Simulation summary

G0W0+BSE run on cubic BN (F-43m) finished: lowest direct exciton binding energy = 0.370 eV, optical gap (lowest bright exciton) = 10.24 eV, RI at 589 nm (incl. excitons) = 2.150; vs experimental value: refractive index 2.1 (300 K, infrared); BN (hexagonal, P63/mmc): exciton binding energy 130 meV
HSE06+BSE run on tetragonal LaTaO4 (P4/nbm) (remark: doubtful) finished: lowest direct exciton binding energy = 0.982 eV, RI at 589 nm (incl. excitons) = 2.149
HSE06+BSE run on cubic CaTiF6 (Fm-3m) finished: lowest direct exciton binding energy = 3.801 eV, optical gap (lowest bright exciton) = 4.510 eV, RI at 589 nm (incl. excitons) = 1.561
HSE06+BSE run on ZrPbO4 (I-4m2), on the lattice of ZrSnO4 finished: lowest direct exciton binding energy = 0.438 eV, RI at 589 nm (incl. excitons) = 2.267
HSE06+BSE run on trigonal KAgSnCl6 (P312) finished: lowest direct exciton binding energy = 1.450 eV
HSE06+BSE run on tetragonal KNaO (P4/nmm) finished: lowest direct exciton binding energy = 0.738 eV, optical gap (lowest bright exciton) = 3.206 eV, RI at 589 nm (incl. excitons) = 1.930
HSE06+BSE run on trigonal CaAl2Ge2O8 (P-3), in the unit cell of SrAl2Ge2O8 finished: lowest direct exciton binding energy = 0.942 eV, optical gap (lowest bright exciton) = 4.599 eV, RI at 589 nm (incl. excitons) = 1.732; vs experimental value: unstrained CaAl2Ge2O8 (phase not stated): refractive index 1.647 (at 589 nm, greatest principal value)
HSE06+BSE run on HfO2 (P42/nmc), +4.5% uniaxial strain along [001] finished: lowest direct exciton binding energy = 0.419 eV, RI at 589 nm (incl. excitons) = 2.233; vs experimental value: unstrained HfO2 (phase not stated): refractive index 1.95 (infrared)
HSE06+BSE run on ceria (CeO2) (Fm-3m), +2% biaxial strain in the (001) plane, other dimensions held (remark: doubtful) finished: lowest direct exciton binding energy = 0.404 eV, optical gap (lowest bright exciton) = 3.025 eV, RI at 589 nm (incl. excitons) = 2.814; vs experimental value: unstrained CeO2 (fluorite, Fm-3m): refractive index 2.2 (infrared)
HSE06+BSE run on monoclinic AlBN2 (Cm), (100) in-plane biaxial strain of -0.5% finished: lowest direct exciton binding energy = 0.427 eV, optical gap (lowest bright exciton) = 4.510 eV, RI at 589 nm (incl. excitons) = 2.316
HSE06+BSE run on SrLi2S2 (P-3m1) finished: lowest direct exciton binding energy = 0.759 eV, optical gap (lowest bright exciton) = 4.092 eV, RI at 589 nm (incl. excitons) = 2.294
HSE06+BSE run on wolframite-type MgWO4 (P2/c), [100]–[010] shear strain: +1.12% finished: lowest direct exciton binding energy = 1.069 eV, optical gap (lowest bright exciton) = 4.032 eV, RI at 589 nm (incl. excitons) = 2.194; vs experimental value: unstrained MgWO4 (P2/c): refractive index 2.2027 (at 633 nm, greatest principal value, prism coupler)
HSE06+BSE run on trigonal PbZrP2O8 (P-3m1) finished: lowest direct exciton binding energy = 0.935 eV, optical gap (lowest bright exciton) = 4.989 eV, RI at 589 nm (incl. excitons) = 1.956
HSE06+BSE run on rhombohedral Ca2LaNbO6 (R3), (0001) biaxial strain, ε_∥ = +2%, ε_⊥ = 0 (remark: doubtful) finished: lowest direct exciton binding energy = 1.164 eV, optical gap (lowest bright exciton) = 4.612 eV, RI at 589 nm (incl. excitons) = 2.135
G0W0+BSE run on monoclinic Mg2HfO4 (C2/m) finished: lowest direct exciton binding energy = 0.758 eV, optical gap (lowest bright exciton) = 5.324 eV, RI at 589 nm (incl. excitons) = 1.812
HSE06+BSE run on rhombohedral CsClF6 (R-3) finished: lowest direct exciton binding energy = 2.957 eV, optical gap (lowest bright exciton) = 2.503 eV
G0W0+BSE run on orthorhombic GeH3Cl (Cmc21), 3 GPa finished: lowest direct exciton binding energy = 0.766 eV, optical gap (lowest bright exciton) = 6.949 eV, RI at 589 nm (incl. excitons) = 1.854
HSE06+BSE run on triclinic Na2TaNb5O16 (P1) finished: lowest direct exciton binding energy = 0.692 eV, optical gap (lowest bright exciton) = 3.934 eV, RI at 589 nm (incl. excitons) = 2.335
HSE06+BSE run on trigonal RbHgScF6 (P312), ε = +2.4% along [11-20], all other strain components zero finished: lowest direct exciton binding energy = 2.229 eV, optical gap (lowest bright exciton) = 3.138 eV, RI at 589 nm (incl. excitons) = 1.579
HSE06+BSE run on Li4BrCl3 (Amm2) finished: lowest direct exciton binding energy = 0.967 eV, optical gap (lowest bright exciton) = 5.541 eV, RI at 589 nm (incl. excitons) = 1.742
HSE06+BSE run on tetragonal HfTiGe2O8 (I-4) finished: lowest direct exciton binding energy = 0.628 eV, optical gap (lowest bright exciton) = 3.722 eV, RI at 589 nm (incl. excitons) = 2.315
HSE06+BSE run on MgK2ZnF6 (Fm-3m) finished: lowest direct exciton binding energy = 2.293 eV, RI at 589 nm (incl. excitons) = 1.505
HSE06+BSE run on Sr2LuSbO6 (C2/m) (remark: doubtful) finished: lowest direct exciton binding energy = 0.678 eV, RI at 589 nm (incl. excitons) = 1.973
HSE06+BSE run on Al4GeSiO10 (Amm2) finished: lowest direct exciton binding energy = 0.740 eV, RI at 589 nm (incl. excitons) = 1.813
HSE06+BSE run on cubic SrCaSc4O8 (F-43m), (110) in-plane biaxial strain of +0.75% finished: lowest direct exciton binding energy = 0.741 eV, optical gap (lowest bright exciton) = 5.048 eV, RI at 589 nm (incl. excitons) = 2.042
HSE06+BSE run on HfCl4 (I-42m) finished: lowest direct exciton binding energy = 2.722 eV, optical gap (lowest bright exciton) = 4.020 eV, RI at 589 nm (incl. excitons) = 1.764
HSE06+BSE run on monoclinic Li2LaRhO4 (P2/m) (remark: doubtful) finished: lowest direct exciton binding energy = 1.364 eV
HSE06+BSE run on rhombohedral AgNa2LaI6 (R3) (remark: doubtful) finished: lowest direct exciton binding energy = 0.724 eV, optical gap (lowest bright exciton) = 3.282 eV, RI at 589 nm (incl. excitons) = 2.283
HSE06+BSE run on trigonal ZrGe2O6 (P-31m) finished: lowest direct exciton binding energy = 0.751 eV, optical gap (lowest bright exciton) = 4.799 eV, RI at 589 nm (incl. excitons) = 2.044
HSE06+BSE run on rhombohedral ZnSnF6 (R-3), (0001) in-plane biaxial strain of +1.5% finished: lowest direct exciton binding energy = 1.225 eV, RI at 589 nm (incl. excitons) = 1.546
HSE06+BSE run on cubic AgInC4N4 (P-43m), 3 GPa finished: lowest direct exciton binding energy = 1.936 eV, optical gap (lowest bright exciton) = 3.890 eV, RI at 589 nm (incl. excitons) = 1.703
HSE06+BSE run on trigonal K4SeSO6 (P3m1), (0001) in-plane biaxial strain of -3% finished: lowest direct exciton binding energy = 2.028 eV, optical gap (lowest bright exciton) = 4.198 eV, RI at 589 nm (incl. excitons) = 1.738